First-principles data

Formula  Symmetry  Case  Functional  Remark  Hole mass (harmonic mean over directions) [m_e]  lab value
SrHOI  #186  -  PBEsol  -  0.804  -
SrPbO3  #167  -  HSE06  doubtful  0.822  -
PbCd2S3  #156  -  r²SCAN  -  0.852  -
Ge2C3  #12  on the lattice of Si2C3  LDA  -  0.301  -
delta-GaSe  P63mc  +4.5% shear strain between [1-100] and [11-20]  GLLB-SC  -  0.322  GaSe (P63mc): hole mass 1.33 m_e (film, 2 layers, in the basal plane, room-temperature ARPES)
C14H16Cl2N2O6  #2  -  rVV10  doubtful  4.354  -
FePb2C6P6  #147  -  r2SCAN+rVV10  doubtful  0.792  -
RaAg2SiS4  I222  -  mBEEF  -  0.497  -